Simulation summary

formula & space group & system & experiment & method & remark & average volume per atom [Å3/atom] \\
\hline
LaRh$_{2}$As$_{2}$ & #129 & biaxial ε$_{∥}$ = -1.5%, (001) plane & - & PET-OMAD-S (machine-learned potential) & - & 18.0 \\
Sb & #166 & - & Sb (Pm-3m): volume 31.55 Å³/atom (diffraction) & PBE+D3(BJ) & - & 28.7 \\
calcite-type FeBO3 & R-3c & +1.6% uniaxial strain along [0001] & unstrained FeBO3 (R-3c): volume 8.95 Å³/atom (diffraction) & r2SCAN meta-GGA & not the ground state & 9.1 \\
Al2PAs & P3m1 & at 0.5 GPa & - & PET-OMat-S (machine-learned potential) & - & 22.0 \\
TiNb$_{2}$MoN$_{4}$ & #164 & biaxial ε$_{∥}$ = -1.5%, (0001) plane & - & PET-OMat-S (machine-learned potential) & - & 10.3 \\
Ta$_{3}$NbC$_{2}$ & #6 & - & - & MACE-MPA-0 (machine-learned potential) & - & 13.9 \\
Mg$_{2}$Pb & #225 & - & volume 26.62 Å³/atom (diffraction) & PBE+D3(BJ) & - & 26.2 \\
TiTa$_{6}$ & #148 & biaxial ε$_{∥}$ = +2.25%, (0001) plane & - & PET-OMat-S (machine-learned potential) & - & 18.4 \\
Ga$_{4}$AlP$_{5}$ & #44 & biaxial ε$_{∥}$ = -1.5%, (010) plane & - & PET-OMat-S (machine-learned potential) & - & 20.4 \\
MAX-phase V$_{2}$GaN & - & - & - & DFT (PBEsol) & - & 11.5 \\
GeReS$_{2}$Se$_{2}$ & #156 & - & - & rev-vdW-DF2 & - & 20.2 \\
Hf$_{5}$NbN$_{6}$ & #12 & - & - & DFT (PBEsol) & - & 11.2 \\
Cu6AlSn & Pmm2 & - & - & PET-OMAD-S (machine-learned potential) & - & 12.9 \\
trigonal Se & P3221 & at 1 GPa & Se (P3121) at ambient pressure: volume 26.10 Å³/atom (diffraction) & PET-OMat-S+D3(BJ) (machine-learned potential) & - & 24.3 \\
Hf3N4 & Fd-3m & - & Hf3N4 (I-43d): volume 10.75 Å³/atom (diffraction) & WC & - & 13.1 \\
Al$_{6}$P$_{5}$As & #156 & - & - & DFT (PBEsol) & - & 20.8 \\
rhombohedral AlBiO3 & R3c & - & - & PET-OMat-S (machine-learned potential) & - & 11.4 \\
WMoSe$_{4}$ & #164 & biaxial ε$_{∥}$ = +1%, (0001) plane & - & GFN1-xTB (tight binding) & - & 19.7 \\
Cu$_{2}$InGaSe$_{4}$ & #82 & +1.5% [001] uniaxial strain & - & DFT (PBEsol) & - & 23.0 \\
WSSe & Cm & +3% uniaxial strain along [010] & - & vdW-DF-cx & - & 19.5 \\
GeSe2 & I-42d & +4.5% uniaxial strain along [001] & - & DFT (PBE) & - & 29.2 \\
NbHf7Si8 & Pmmm & - & - & r2SCAN meta-GGA & - & 17.3 \\
MgSiPAs & #160 & - & - & DFT (PBEsol) & - & 22.2 \\
ScCuH$_{2}$F$_{2}$ & #160 & - & - & vdW-DF-cx & - & 11.7 \\